Calculated properties

Ti2SnMo(PO4)6 in R3 by r2SCAN+U+rVV10 -> magnetic moment per atom 0.00 μB/atom
Cs2HgSnSe4 in P4_2/mcm by r2SCAN+rVV10 -> modulus of elasticity in shear 16 GPa, elastic modulus 42 GPa
HgGa2O4 in Fd-3m by hybrid DFT (HSE06) -> theoretical bandgap 2.16 eV
Ga2Al7 in R-3m by DFT (r2SCAN) -> bulk modulus 85 GPa
B1 lead(II) sulfide by r2SCAN+rVV10 -> modulus of elasticity in shear 33 GPa, elastic modulus 84 GPa [experiment: shear modulus 32.6 GPa (galena, 293 K), Young's modulus 84 GPa (cubic, polycrystal, 293 K, isotropic average from single-crystal data)]
CsNbTeO6 in P312, (2-1-12) surface plane by DFT (r2SCAN) -> surface energy per unit area 0.46 J/m²
monoclinic yttrium borate, (010) surface plane by DFT (r2SCAN) -> surface energy per unit area 0.91 J/m²
Ti2TaRe2Au2 in I4/mmm by DFT (r2SCAN) -> modulus of elasticity in shear 104 GPa, elastic modulus 270 GPa
KNi4P3 in P4/mmm by DFT (r2SCAN) -> volume 15.7 Å³ per atom
LiSr4BiTe3 in Pmmn by DFT (r2SCAN) -> theoretical minimum direct energy gap 1.57 eV, theoretical band-gap energy (incl. SOC) 1.15 eV
Cs2Li2SiO4 in P-1, (011) surface plane by DFT (r2SCAN) -> surface energy per unit area 0.35 J/m²
Mn3C2 in R-3c by DFT (r2SCAN) -> theoretical bandgap 0.00 eV
Ag2Ta2O7 in Fd-3m by DFT (r2SCAN) -> crystallographic density Dx 8.15 g/cm3, decomposition energy (negative if stable) 72 meV atom⁻¹, cohesive energy Ec 5.74 eV per atom, DOS at the Fermi level 0.31 per eV per atom
Ca15GeSi16N32 in P1 by r2SCAN+rVV10 -> modulus of elasticity in shear 82 GPa, elastic modulus 205 GPa
lanthanum(III) selenide in Pnma, interstitial H atom by the study of a defect (r2SCAN, against HSE06's band edges) -> ΔHf of the defect at EF = E_VBM + Eg/2 in its most favorable growth limit 1.11 eV
Mg4TeSe2S in Pmm2 by DD-r2SCANH with spin-orbit coupling -> theoretical bandgap 3.18 eV
LaHfN2 in P63/mmc by DFT (r2SCAN) -> bulk modulus 179 GPa
CsHf6Zr3N12 in P31m by DFT (r2SCAN) -> formation energy per atom -1.72 eV per atom
LiCa2Ge3 in Pnnm by DFT (PBEsol) -> bulk modulus 48 GPa
RhTi2Se4 in C2/m, (101) surface plane by DFT (r2SCAN) (remark: on (101), next to Rh) -> final-state energy for H2 dissociation onto adjacent sites (r2SCAN) 0.43 eV
alpha-PbO2-type titanium dioxide by hybrid DFT (HSE06) -> theoretical bandgap 4.21 eV [experiment: TiO2 (Pbcn): optical gap 3.18 eV (nanostructure, roughly, taken as an indirect gap, at an unstated temperature, by EELS and diffuse reflectance, on a nanocrystalline powder)]
NaSc5Ir4Ag2 in P4/nmm by DFT (r2SCAN) -> magnetic moment per atom 0.00 μB/atom
TbTiSi in P4/nmm by DFT (r2SCAN) -> crystallographic density Dx 6.26 g/cm3, decomposition energy (negative if stable) -31 meV atom⁻¹, DOS at the Fermi level 0.42 per eV per atom
SrLa2Cu2O6 in I4/mmm by DFT (r2SCAN) -> formation energy per atom -2.53 eV per atom